## hexagonal intermetallic Sc3RuRh2Ga3 in P-62m
LDA results
calculated VBM–CBM gap: 0.00 eV

## orthorhombic Ta2NbB4 (tantalum niobium boride) in Immm
PET-OMat-S (machine-learned potential) results
Hill shear modulus: 209.9 GPa
E_Hill: 503.9 GPa
Poisson's ratio from the Hill-averaged bulk and shear moduli: 0.200
polycrystalline longitudinal sound velocity: 7.050 km/s
transverse wave speed c_T in a polycrystalline solid: 4.316 km/s
Θ_D (elastic): 648.2 K

## rhombohedral InGaMgO4 (indium gallium magnesium oxide) in R3m
SevenNet-l3i5 (machine-learned potential) results
incompressibility: 143 GPa

## rhombohedral SnGeSe2 in R-3m, uniaxially strained by +3% along [11-20]
r2SCAN results
E(ε) − E(0): 4.900 meV per atom
uniaxial normal stress (compression negative): 2.183 GPa

## trigonal SnHf2S5Te in P3m1, biaxially strained by +3% in the (0001) plane
r2SCAN+D3(BJ) results
out-of-plane strain normal to (0001): -1.642 %

## monoclinic RbCrSe2 (rubidium chromium selenide) in C2/c
r2SCAN results
remark: doubtful
average electron effective mass: 1.50 m0

## AlNb2C MAX phase, strained +3.6% in shear between [1-100] and [11-20]
LAK results
D(E) averaged from about 0.2 eV below to about 0.2 eV above E_F: 0.351 states/eV per atom

## tetragonal intermetallic Ca3ScAu4 in P4/mmm, biaxially strained by -4.5% in the (001) plane
r2SCAN-L results
calculated VBM–CBM gap: 0.00 eV

## CaGeAs2O8 in C2/m
AM05 results
average electron effective mass: 0.44 m0

## monoclinic intermetallic Ba4PtPd in C2/m
r2SCAN results
D(E) averaged from about 0.2 eV below to about 0.2 eV above E_F: 0.485 states/eV per atom

## rhombohedral intermetallic Zr2AuGa3 in R-3m
r2SCAN results
mean atomic volume: 17.4 A^3/atom

## orthorhombic intermetallic Co6GaAl5 in Cmmm, biaxially strained by +1% in the (001) plane
HSE06 results
calculated VBM–CBM gap: 0.00 eV

## trigonal YbGa2P2 (ytterbium gallium phosphide) in P-3m1
r2SCAN results
mean atomic volume: 19.5 A^3/atom

## tetragonal MnBa2TeO6 in I4/mmm
r2SCAN results
remark: not the ground state
mean atomic volume: 13.9 A^3/atom
measured: MnBa2TeO6 (Fm-3m): volume = 13.82 Å³/atom (2 K, diffraction)

## rhombohedral In2BiSe (indium bismuth selenide) in R-3m
PBEsol results
E_f: -0.17 eV per atom

## trigonal Ta2WMoN4 (tantalum tungsten molybdenum nitride) in P3m1, 2 GPa
r2SCAN-L results
D(E) averaged from about 0.2 eV below to about 0.2 eV above E_F: 0.311 states/eV per atom

## tetragonal AgHg2GaTe4 (silver mercury gallium telluride) in I-42m
HSE06 results
E_f: -0.34 eV per atom

## orthorhombic intermetallic AuIn2 in Pnma, biaxially strained by -1% in the (010) plane
r2SCAN results
remark: doubtful
E(ε) − E(0): 1.830 meV per atom

## tetragonal intermetallic Cr6CoRh in P-4m2
PBEsol+DMFT results
largest persistent d-electron local moment in the paramagnet: 0.525 μB
largest instantaneous d-shell magnetic moment: 2.085 μB
ratio of the quasiparticle effective mass to the band mass: 1.487

## NbCr4Mo2 in R-3m
MACE-MPA-0 (machine-learned potential) results
lowest optical phonon frequency at Γ (imaginary shown as negative): 163.9 cm⁻¹

## anatase-type SnO2 in I41/amd
LDA results
average electron effective mass: 0.22 m0
measured: SnO2 (P42/mnm): electron mass = 0.3 m_e (density-of-states)

## trigonal Zn3Hg3S4Se2 in P3m1, +1.5% uniaxial deformation along [11-20], cell otherwise fixed
Stillinger-Weber (force field) results
E(ε) − E(0): 1.824 meV per atom
uniaxial normal stress (compression negative): 1.666 GPa

## orthorhombic GaAlS2Se in Cmc21, biaxially strained by -1.6% in the (010) plane
vdW-DF-cx results
average electron effective mass: 0.51 m0

## trigonal SrBaSe2O8 in P-3m1, cell parameters taken from BaSrS2O8
SCAN results
calculated VBM–CBM gap: 4.62 eV

## tetragonal Sc2Na2As2O in I4/mmm
SevenNet-0 (machine-learned potential) results
remark: doubtful: it includes the strain energy of another functional's geometry
E_f: -1.51 eV per atom

## orthorhombic Ta5VCoSb (tantalum vanadium cobalt antimonide) in Pmm2
r2SCAN results
D(E) averaged from about 0.2 eV below to about 0.2 eV above E_F: 0.877 states/eV per atom
spin polarization ratio near the Fermi energy: 27.34 %
Hill shear modulus: 79.54 GPa
E_Hill: 209.6 GPa
largest local spin magnetic moment μ_spin: 1.530 μB
Poisson's ratio from the Hill-averaged bulk and shear moduli: 0.318

## monoclinic HfH2Se2 in C2/m
rev-vdW-DF2 results
mean atomic volume: 21.4 A^3/atom

## VTi5Al2 in R-3m
HSE06 results
calculated VBM–CBM gap: 0.00 eV

## tetragonal intermetallic Ni5FeCo4 in P4/mmm
PBEsol results
D(E) averaged from about 0.2 eV below to about 0.2 eV above E_F: 1.406 states/eV per atom
spin polarization ratio near the Fermi energy: -78.22 %
largest local spin magnetic moment μ_spin: 2.734 μB

## trigonal TiSnTaTe6 (titanium tin tantalum telluride) in P3m1
r2SCAN results
remark: doubtful: it includes the strain energy of another functional's geometry
E_f: -0.41 eV per atom

## B4NP2As in Pmm2
mBEEF results
average electron effective mass: 0.33 m0

## monoclinic F in C2/m
r2SCAN-L results
average electron effective mass: 1.95 m0